SnLa in Cmcm was studied in DFT-HSE06, where its calculated band gap equals 0.00 eV.

Ba2N2H in C2/c was studied in HISS, where its calculated band gap equals 0.00 eV.

Within HISS, InGa3P4 in R3m is found to have a calculated band gap of 2.29 eV.

AuCuCoSn in P3m1 (at 15 GPa) was studied in vdW-DF3-opt1, where its calculated band gap equals 0.00 eV.

Within HSE06+D3(BJ), AlInSi2S6 in Cm (-1.2% uniaxial strain along [100]) is found to have a calculated band gap of 1.88 eV.

ScLaS$_{2}$ in R$\bar{3}$m (in the unit cell of LaYS$_{2}$) was studied in HISS, where its calculated band gap equals 0.00 eV.

Mg3Zn2Te5 in I-4m2 (+2.25% uniaxial strain along [001]) was studied in DFT-r2SCAN, where its calculated band gap equals 2.21 eV.

Within AM05, AgAl in Pmmn is found to have a calculated band gap of 0.00 eV.

CuV$_{3}$ in Cmmm (pressure: 10 GPa) was studied in rSCAN, where its calculated band gap equals 0.00 eV.

Within BLYP, TaW2CN2 in Amm2 is found to have a calculated band gap of 0.00 eV.

ordered Sn$_{0.5}$Ge$_{1.5}$C in P3m1 was studied in r2SCAN+D3(BJ), where its calculated band gap equals 0.00 eV.

Within DFT-r2SCAN, CdSnSe$_{2}$ in P6$_{3}$mc is found to have a calculated band gap of 0.54 eV.

In$_{2}$Ni$_{3}$Ge in P6/mmm was studied in DFT (LDA), where its calculated band gap equals 0.00 eV.

Within WC, CuIr$_{2}$ in I4/mmm is found to have a calculated band gap of 0.00 eV.

Al$_{4}$NSb$_{3}$ in I$\bar{4}$2m (ε_[110] = +1.5%, uniaxial) was studied in r2SCAN+SOC, where its calculated band gap equals 0.30 eV.

When TiSrN2 (P4/nmm) is measured, the band gap is 1.63 eV (polycrystal, optical absorption edge). Within DFT-HSE06, TiSrN$_{2}$ in P4/nmm is found to have a calculated band gap of 1.92 eV.

CuPdScGe$_{2}$ in I$\bar{4}$m2 was studied in rMS-RPBEl, where its calculated band gap equals 0.00 eV.

Cs2Na2TiTe4 in C222 was studied in DFT-HSE06, where its calculated band gap equals 2.17 eV.

Au$_{2}$RhBa in R$\bar{3}$m (in the unit cell of BaRhCu$_{2}$) was studied in DFT-r2SCAN, where its calculated band gap equals 0.00 eV.

Ti$_{2}$Si in P6$_{3}$/mmc was studied in MS1, where its calculated band gap equals 0.00 eV.

GdKTe$_{2}$ in R$\bar{3}$m (ε_[0001] = +1.6%, uniaxial) was studied in DFT-HSE06, where its calculated band gap equals 1.71 eV.

Al$_{2}$GaBN$_{4}$ in I$\bar{4}$ (pressure: 8 GPa) was studied in DFT-HSE06, where its calculated band gap equals 4.39 eV.

Within DFT-HSE06, Ga$_{4}$V$_{2}$Ag in I4/mmm is found to have a calculated band gap of 0.00 eV.

Within GAM, MgTiAg4 in Cmmm is found to have a calculated band gap of 0.00 eV.